Simulation summary

PBE predicts that ZrVN2 (Pmmn) has a volume of 10.6 Å³/atom.

PET-MAD-S 1.6 (machine-learned potential) gives ordered Ge0.125Si0.875 (Amm2, no. 38) (biaxially strained by -1% in the (100) plane) a volume of 20.2 Å³/atom.

revTPSS predicts that Fe2PBr (R-3m, no. 166) (external pressure of 3 GPa) has a volume of 14.3 Å³/atom.

PET-MAD-S 1.6 (machine-learned potential) predicts that ZrNbC2 (R-3m, no. 166) ([0001] axis strained uniaxially by -1.5%) has a volume of 12.0 Å³/atom.

PBE predicts that LaPbAlNbO6 (F-43m, no. 216) (biaxially strained by -1.5% in the (001) plane) has a volume of 12.2 Å³/atom.

PBE predicts that half-Heusler NbRuSb (F-43m) has a volume of 19.7 Å³/atom.

PET-MAD-S 1.6 (machine-learned potential) gives ordered CuIn0.5Ga0.5O2 (P-3m1, no. 164) (biaxially strained by +2% in the (10-10) plane) a volume of 12.5 Å³/atom.

r²SCAN gives Mg2TiSiO6 (R3, no. 146) a volume of 9.4 Å³/atom.

PBE predicts that Cs2RbBiF6 (Fm-3m, no. 225) (biaxially strained by +0.8% in the (001) plane) has a volume of 25.2 Å³/atom. In experiments on unstrained Cs2RbBiF6 (Fm-3m), the volume is 22.96 Å³/atom (diffraction).

MACE-MPA-0 (machine-learned potential) predicts that HfFe (P-6m2) has a volume of 16.5 Å³/atom.

PET-OMAD-S (machine-learned potential) gives Ru2CuAl (Pmn21) (+3% biaxial strain in the (001) plane) a volume of 13.4 Å³/atom.

PBEsol gives CuInSnO4 (Pmc21, no. 26) a volume of 11.9 Å³/atom.

LDA gives ordered Ge0.5Si0.5SSe (P1, no. 1) (ordering with P1 symmetry, 58% of pairs unlike) a volume of 23.1 Å³/atom.

r²SCAN predicts that ZrWMo4N6 (P3m1, no. 156) ([1-100] axis strained uniaxially by +3%) has a volume of 10.5 Å³/atom.

PBE predicts that Zn3STe2 (C222, no. 21) (biaxially strained by -1.2% in the (001) plane) has a volume of 26.5 Å³/atom.

r2SCAN+SOC gives MgSn3 (P63/mmc, no. 194) a volume of 25.4 Å³/atom.